First-principles data

Formula & Space group & Case & Theory & Remark & Result & experimental value \\
\hline
Li-Pd-Tl compound LiPd$_{2}$Tl & I4/mmm & - & WC & - & electronic DOS in a window of about ±0.2 eV centered on the Fermi energy 0.255 states/eV per atom; average band velocity magnitude at E$_{F}$ 9.653 10⁵ m/s & - \\
molybdenum(IV) selenide & - & free-standing 2D crystal & PET-MAD-S 1.6 (machine-learned potential) & - & lowest zone-centre optic mode frequency (negative when imaginary) 155.1 cm⁻¹ & - \\
alpha-caesium lead iodide & - & - & vdW-DF2 & - & computed energy band gap 1.65 eV & - \\
lanthanum nickel zinc antimonide (La$_{2}$NiZnSb$_{4}$) & P-4m2 & biaxially strained by -0.8% in the (110) plane & GGA-PBEsol & - & cell length a 4.316 Å; unit-cell edge length c 10.24 Å; mass density 7.738 g/cm^3; average nearest-neighbor distance 2.883 Å; shortest Ni–X distance (X in the first shell) 2.654 Å; largest Ni–ligand distance in the first coordination shell 2.654 Å & - \\
lithium silver chloride (Li$_{5}$AgCl$_{6}$) & P-3m1 & -4.5% [1-100] uniaxial strain & PET-MAD-S 1.6 (machine-learned potential) & - & average volume per atom 17.2 A^3/atom & - \\
zirconium niobium carbide (Zr$_{2}$NbC) & P6$_{3}$/mmc & - & PET-OMat-S (machine-learned potential) & - & single-crystal elastic constant C44 20.84 GPa; Hill-averaged Poisson ratio 0.413; longitudinal sound velocity v$_{l}$ (polycrystalline) 4.992 km/s; transverse acoustic velocity v$_{T}$ in polycrystalline form 1.921 km/s; θ$_{D}$^el 250.3 K & - \\
Ga-Al compound GaAl$_{2}$ & P-3m1 & biaxially strained by -1.2% in the (0001) plane & BLYP & doubtful: the k-mesh, or the interpolation on it, may be too coarse & average volume per atom 18.4 A^3/atom & - \\
Sn$_{3}$GeTe$_{8}$ & P2/m & - & r2SCAN+rVV10 & - & computed energy band gap 0.00 eV & - \\
tungstic oxide & Cmcm & -2% [100] uniaxial strain & MACE-MPA-0 (machine-learned potential) & - & elastic strain energy 3.324 meV per atom; axial stress under uniaxial loading (tensile positive) -3.714 GPa & - \\
gallium aluminum arsenide (Ga$_{4}$AlAs$_{5}$) & Cm & +2% axial strain along [010] at fixed cross-section & GGA-PBE & - & computed energy band gap 0.26 eV & Al0.2Ga0.8As (alloy, F-43m): band gap 1.7 eV (film, host layers of quantum well solar cell) \\
ScNbO4 & Cmmm & +2.25% shear strain between [001] and [100] & GGA-PBE & - & average nearest-neighbor distance 2.006 Å; shortest Sc–X distance (X in the first shell) 2.074 Å; largest Sc–ligand distance in the first coordination shell 2.170 Å & - \\
Hf$_{2}$SnSiO$_{8}$ & I-4m2 & - & GGA-PBE & - & electron effective mass m* 0.55 m_e & - \\
rhodplumsite (Rh$_{3}$Pb$_{2}$S$_{2}$) & - & - & LDA & - & average volume per atom 18.3 A^3/atom & - \\
SbNbC2 & - & sheet, on the lattice of SbVC2 & rev-vdW-DF2 & doubtful & conduction band minimum below the vacuum level 5.62 eV & - \\
hcp Mg & P63/mmc & - & EAM (force field) & - & single-crystal elastic constant C44 13.82 GPa; Hill-averaged Poisson ratio 0.310; longitudinal sound velocity v$_{l}$ (polycrystalline) 5.666 km/s; transverse acoustic velocity v$_{T}$ in polycrystalline form 2.971 km/s; θ$_{D}$^el 347.4 K & C44 16.42 GPa (single crystal, 298 K, adiabatic, ultrasonic pulse), Poisson's ratio 0.281 (polycrystal, 298 K, as-extruded, textured, shear polarised along transverse direction, ultrasonic pulse), longitudinal speed of sound 5.77 km/s (ultrasonic), transverse speed of sound 3.05 km/s (drawn, annealed), Debye temperature 318 K (mean value) \\
B27 titanium monosilicide & - & +0.5% [010] uniaxial strain & GGA-PBEsol & - & cell length a 6.437 Å; b-axis length 3.640 Å; unit-cell edge length c 4.961 Å; mass density 4.340 g/cm^3; average nearest-neighbor distance 2.470 Å; shortest Si–X distance (X in the first shell) 2.396 Å & TiSi (Pnma): a = 6.55, b = 3.64, c = 4.99 Å (published cell of synthetic TiSi, on the paper's own axes); unstrained TiSi (Pnma): density 4.21 g/cm³ (X-ray) \\